{"compound": "CsCl-type TlBr", "method": "r2SCAN", "atomic volume [Å³/atom]": 32, "measured": "volume = 31.52 Å³/atom (diffraction)"}
{"compound": "HfWTi2O8", "space_group": "#115", "system": "+1% biaxial strain parallel to (110)", "method": "PBE", "atomic volume [Å³/atom]": 13}
{"compound": "ZnHgSeTe", "space_group": "#160", "system": "-1.5% biaxial strain parallel to (10-10)", "method": "Stillinger-Weber (force field)", "atomic volume [Å³/atom]": 27}
{"compound": "MnNiP", "space_group": "#62", "method": "PBE", "atomic volume [Å³/atom]": 11}